First-principles data

Ba3 Co1 O6 (C2/m) by GGA-PBEsol → net magnetic moment μ 0.30 μ_B/atom
Hf1 Se2 Te2 V1 (P$\bar{3}$m1) by r²SCAN+D3(BJ)+SOC → net magnetic moment μ 0.21 μ_B/atom
manganese gallium nitride (P4/mmm) by HSE12s (remark: not the ground state) → net magnetic moment μ 0.00 μ_B/atom
hexagonal Mn$_3$Ge (P6$_3$/mmc), ε$_{biax}$ = +2.4% in the (0001) plane by HSE → net magnetic moment μ 3.17 μ_B/atom; vs lab value: unstrained Mn3Ge (D0_22, I4/mmm): saturation moment per atom = 0.23 μB (298 K, composition Mn3.4Ge)
FeAl (Imma), at 4 GPa by GGA-PBEsol → net magnetic moment μ 0.00 μ_B/atom
inverse Heusler Mn$_2$FeAl, in the Mn$_2$FeGa lattice by rev-vdW-DF2+SOC (remark: doubtful) → net magnetic moment μ 0.25 μ_B/atom
Mn1 O6 Sn1 Sr2 (I4/m), +2.4% biaxial strain parallel to (001), zero out-of-plane strain by GGA-PBEsol → net magnetic moment μ 0.30 μ_B/atom
Ag1 Co1 Ni1 (I4mm) by TPSS → net magnetic moment μ 0.79 μ_B/atom
Fe1 O3 Sb1 (Pm) by LAK (remark: not the ground state) → net magnetic moment μ 1.00 μ_B/atom
Fe2Ni3Cu (P4/mmm) by MS-PBEl → net magnetic moment μ 1.19 μ_B/atom
Cr2 Mg1 O6 Sn1 (R3), in the MnCr$_2$SnO$_6$ lattice by r²SCAN+rVV10 → net magnetic moment μ 0.60 μ_B/atom
Cu2 Mn1 Pt1 (I4/mmm) by r²SCAN → net magnetic moment μ 1.09 μ_B/atom
Fe1 La2 Mg1 Se6 (R$\bar{3}$) by DFT-LDA → net magnetic moment μ 0.00 μ_B/atom
Mn1 V1 Zr2 (R$\bar{3}$m) by optB86b-vdW → net magnetic moment μ 0.00 μ_B/atom
FeIr5 (Cmmm), +2.4% uniaxial strain along [100] by DFT-LDA → net magnetic moment μ 0.00 μ_B/atom
Co8N (Fm-3m), +4.5% shear strain between [001] and [110] by HSE (remark: doubtful: the cells may be in different spin or electronic states, so their differences needn't come from the stated change) → net magnetic moment μ 1.66 μ_B/atom
Ce1 Co2 P2 (I4/mmm) by r²SCAN (remark: doubtful) → net magnetic moment μ 0.29 μ_B/atom
Cu1 Fe3 (I4/mmm) by DFT-LDA → net magnetic moment μ 1.84 μ_B/atom
Cl2 Cu3 I1 N1 (Pm) by DFT-LDA → net magnetic moment μ 0.11 μ_B/atom
1T-chromium ditelluride (P$\bar{3}$m1) by BEEF-vdW → net magnetic moment μ 0.84 μ_B/atom; vs lab value: saturation moment per atom = 0.5667 μB
As1 Cs1 Mn1 (P4/nmm) by DFT-LDA (remark: not the ground state) → net magnetic moment μ 0.62 μ_B/atom
1T-vanadium diselenide by r²SCAN → net magnetic moment μ 0.35 μ_B/atom
Co4 Mn1 Y1 (F$\bar{4}$3m) by OFR2 → net magnetic moment μ 1.58 μ_B/atom
Mn1 Ni2 Pt1 (P4/mmm) by GGA-PBEsol → net magnetic moment μ 1.15 μ_B/atom